Computed values

[MACE-MPA-0 (machine-learned potential)] Ni3Cu3Sn2 [Amm2], +2.4% biaxial strain in the (100) plane: volume per atom = 14.0 Å^3/atom
[PBE] K5RbS6 [Amm2, orthorhombic]: lowest Γ-point phonon frequency excluding acoustic modes (imaginary reported as negative) = 67.48 1/cm
[GLLB-SC] ordered Sn0.25Ge0.75S0.25Se0.75 [Pm, monoclinic]: directionally averaged hole effective mass (harmonic mean) = 0.338 m₀
[r2SCAN] Ru3RhCo2Al6 [Cmmm]: volume per atom = 12.6 Å^3/atom
[PBE] NbTa [P4/mmm] (remark: without LO-TO splitting): highest phonon wavenumber at q = 0 (without LO–TO splitting) = 183 1/cm
[PBEsol] Cd2MnO4 [Fmmm, orthorhombic], at 2.5 gigapascals: magnetization M = 0.00 μ_B/atom
[PET-OMat-S (machine-learned potential)] ZrVMo2 [P2/m] (remark: without LO-TO splitting): highest phonon wavenumber at q = 0 (without LO–TO splitting) = 257 1/cm
[PBEsol] Sc4SeTe2 [R-3m, rhombohedral], ε_biax = -3% in the (0001) plane: density of states within about 0.2 eV of the Fermi energy = 0.928 states/eV per atom, strain energy per atom = 13.23 meV/atom, mean in-plane stress σ_∥ (positive = tensile) = -3.174 GPa
[SevenNet-l3i5 (machine-learned potential)] ordered W0.5Mo0.5Te2, two-dimensional structure, biaxial strain ε_∥ = +1%: strain energy per atom = 1.714 meV/atom, average in-plane stress (tensile positive) = 0.718 N/m
[PBEsol] CNRuW [P3m1, trigonal]: E_f = 0.04 eV per atom
[GLLB-SC] wurtzite GaP [P63mc, hexagonal]: theoretical band gap = 2.14 eV; vs measured: GaP (P63mc): band gap = 2.19 eV (nanostructure, film, 10 K, photoluminescence excitation)
[MACE-MPA-0 (machine-learned potential)] C3NbTa2Ti [R3m, rhombohedral], at 10 gigapascals: volume per atom = 11.8 Å^3/atom
[SevenNet-0 (machine-learned potential)] trigonal As2Mg3: bulk modulus B = 52 GPa
[PW91] ordered Ta1.5Nb1.5Pb [Pmm2, orthorhombic]: theoretical band gap = 0.00 eV
[PBEsol] AlGaO3 [Cm, monoclinic], ε_biax = +2% in the (001) plane: unit cell dimension a = 12.28 Å, b-axis length = 3.043 Å, unit-cell parameter c = 5.682 Å, mass density = 4.668 g cm⁻³, nearest-neighbor distance averaged over all atoms = 1.837 Å, distance from oxygen to the closest atom in its first coordination shell = 1.780 Å
[PBEsol] Al3C6Ti4 [P63/mmc, hexagonal]: density of states within about 0.4 eV of the Fermi energy = 0.119 states/eV per atom
[PBE+D3(BJ)] SSeW [Cm, monoclinic], ε_biax = -2% in the (001) plane: unit cell dimension a = 5.462 Å, b-axis length = 9.454 Å, unit-cell parameter c = 6.563 Å, mass density = 8.986 g cm⁻³, nearest-neighbor distance averaged over all atoms = 2.436 Å, distance from sulfur to the closest atom in its first coordination shell = 2.388 Å
[vdW-DF-cx] anatase HfO2, at 9 gigapascals: theoretical band gap = 4.37 eV; vs measured: HfO2 (monoclinic, P21/c) at ambient pressure: band gap = 5.7 eV
[r2SCAN] CuGdPb [P63/mmc, hexagonal]: highest spin moment of any atom = 6.863 μB
[revTPSS] BiNZr3 [Cmcm, orthorhombic]: density of states within about 0.2 eV of the Fermi energy = 0.600 states/eV per atom
[PBE] EuO3Ti [Pm-3m, cubic]: magnetization M = 1.40 μ_B/atom; vs measured: EuO3Ti (I4/mcm): saturation moment per atom = 1.386 μB (powder, in a saturating field, 1.3 K, saturation magnetisation above 1.4 T)
[HSE06@PBE] ordered In0.75Ga0.25Se0.75S0.25 [P3m1, trigonal]: theoretical band gap = 1.15 eV
[PBE+U] LiMnNaO3 [Fdd2, orthorhombic]: E_f = -2.01 eV per atom
[rigid-ion Morse (force field)] ordered Ge0.25Si0.75O2 [Cmmm, orthorhombic], ε_biax = -1.5% in the (001) plane: volume per atom = 8.5 Å^3/atom